Calculated properties

Formula & Space group & Functional & Remark & Average volume per atom [Å³/atom] & measured \\
\hline
spinel V$_{3}$O$_{4}$ & - & MS2 & doubtful & 10.9 & - \\
anti-Ruddlesden-Popper Ba$_{4}$Sb$_{2}$O & I4/mmm & GGA-PBEsol & - & 35.2 & volume 33.55 Å³/atom (diffraction) \\